Calculated properties

Task: estimate the GLLB-SC result for Nb2O5 (C2/m) (remark: doubtful: a label or description may not fit the structure that was computed).
Answer: directionally averaged hole effective mass (harmonic mean) 1.525 m₀

Task: estimate the DFT (LDA) result for Ti$_6$Pt$_7$Al$_{16}$ (No. 225).
Answer: formation enthalpy -0.8 eV per atom

Q: What does DFT-r2SCAN give for Ag substituting for Cu in Rh4CuZnGa2 (P4/mmm) (1 in 4) (remark: doubtful: the average over energy may be far from the value at the Fermi level itself, and can even change the other way)?
A: The average DOS within approximately ±0.4 eV of the Fermi level is 0.590 states/eV per atom.

Q: What does DFT-HSE06 give for Al substituting for Ti in C15 TiCo2 (Fd-3m) (1 in 8)?
A: The substitution energy E$_{sub}$ is -0.1 eV.

Q: What does DFT-PBEsol give for a (110)-oriented slab of Mn$_2$FeGa (thickness ≈ 8 Å) (remark: doubtful)?
A: The unit cell dimension a is 4.009 angstrom, the b-axis lattice constant is 5.670 angstrom, the mean nearest-neighbour distance is 2.378 angstrom and the geometric thickness (center to center of the outermost atoms) is 6.782 angstrom.

Task: estimate the PET-OMAD-S (machine-learned potential) result for the (11$\bar{2}$0) surface plane of BaAgZn$_2$ (No. 160) (6.7 Å thick layer).
Answer: surface energy per unit area 0.6 J m⁻²

Q: What does DFT-r2SCAN give for a neutral Te vacancy (next to 4 Cd and 2 Mg) in MgCdTe2 (C2/m) (48-atom cell)?
A: The average DOS within approximately ±0.4 eV of the Fermi level is 0.097 states/eV per atom.

Q: What does DFT-HSE06 give for a neutral I vacancy defect (VI) (next to 1 I and 3 Sr) in SrI$_4$ (No. 2) (supercell of 30 atoms)?
A: The calculated largest gap near E$_F$ is 1.467 eV, the calculated HOMO-LUMO energy gap ΔE$_{HL}$ is 1.467 eV, the total spin moment per cell is 1 μ_B and the maximum spin magnetic moment on a single atom is 0.439 μ_B.

Q: What does DFT (LDA) give for the (110) surface plane of RhCoZnAl (No. 216) (8.2 Å thick layer)?
A: The net magnetic moment μ is 0.2 μ_B/atom.

Task: estimate the DFT-r2SCAN result for a neutral O vacancy defect (VO) (site 1 of 3) in strontium pyroantimonate weberite (relative to the pure elements, supercell of 44 atoms).
Answer: formation energy E$_f$ 4.3 eV

Task: estimate the DFT-r2SCAN result for Co-site Ga (GaCo) in Mn$_2$CoAl (No. 216) (1/8 substitution).
Answer: calculated HOMO-LUMO energy gap ΔE$_{HL}$ 0.000 eV

Task: estimate the PET-OMat-S (machine-learned potential) result for Ga-site Mn (MnGa) in Ga$_2$S$_2$Te (No. 109) (1/12 substitution).
Answer: substitution energy E$_{sub}$ 0.9 eV

Task: estimate the DFT-HSE06 result for Cd-site Al (AlCd) (site 4 of 6) in Cd$_6$STe$_5$ (No. 156) (1/18 substitution).
Answer: calculated largest gap near E$_F$ 1.132 eV and calculated HOMO-LUMO energy gap ΔE$_{HL}$ 0.000 eV

Task: estimate the DD-r2SCANH result for Ni-site Pb (PbNi) in NiO (nickel monoxide) (No. 166) (1/14 substitution).
Answer: calculated largest gap near E$_F$ 1.980 eV, calculated HOMO-LUMO energy gap ΔE$_{HL}$ 1.980 eV, total spin moment per cell 2 μ_B and maximum spin magnetic moment on a single atom 1.635 μ_B
Experimentally, undoped NiO (R-3m) has a band gap of 4.0 eV (powder, O K-edge x-ray emission and absorption).

Q: What does DFT-PBEsol give for Sc5SbSe5 (C2/m)?
A: The elastic-constant Debye temperature T$_D$ is 351.9 K.

Task: estimate the DFT-HSE06 result for Sr2Bi2O4BrCl (Pm).
Answer: average volume per atom 23 A^3/atom

Task: estimate the DFT-r2SCAN result for W$_2$CoRuCu$_3$Ni (No. 12).
Answer: polycrystalline longitudinal sound velocity 5.090 km/s, polycrystalline transverse sound velocity 2.392 km/s and elastic-constant Debye temperature T$_D$ 343.7 K

Q: What does DFT-r2SCAN give for the (100) surface plane of AuAg$_8$ (No. 139) (4.3 Å thick layer)?
A: The mean nearest-neighbour distance is 2.810 angstrom, the z$_{max}$ − z$_{min}$ of the slab's atomic positions is 2.779 angstrom and the shortest interatomic distance is 2.776 angstrom.

Task: estimate the B3LYP result for P substituting for O (5-fold site) in orthorhombic LaScO3 (Pnma) (8.33% P).
Answer: calculated largest gap near E$_F$ 1.930 eV, calculated HOMO-LUMO energy gap ΔE$_{HL}$ 1.523 eV, total spin moment per cell 1 μ_B and maximum spin magnetic moment on a single atom 0.480 μ_B
When undoped LaScO3 (Pnma) is measured, the band gap is 6.0 eV (onset of optical conductivity).

Task: estimate the HSE12s result for Al-site Si (SiAl) in Sr$_2$PdZnAl$_6$ (No. 148) (1/24 substitution).
Answer: average DOS within approximately ±0.4 eV of the Fermi level 0.257 states/eV per atom

Q: What does DFT-PBEsol give for the (001) surface plane of AuInTe$_2$ (No. 121) (13.8 Å thick layer)?
A: The calculated electronic band gap is 1.4 eV.

Task: estimate the MACE-MPA-0 (machine-learned potential) result for RuCu$_8$Al$_3$ (No. 156).
Answer: B$_0$ 141 GPa

Task: estimate the BEEF-vdW result for a neutral Zn vacancy defect (VZn) (site 2 of 4) in SrCa$_3$Zn$_8$ (No. 8) (relative to the pure elements, supercell of 36 atoms) (remark: doubtful: it includes the strain energy of another functional's geometry).
Answer: formation energy E$_f$ 1.0 eV

Task: estimate the DFT-PBEsol result for Ca$_4$Zn$_4$As$_3$PH$_4$ (No. 8).
Answer: formation enthalpy -0.7 eV per atom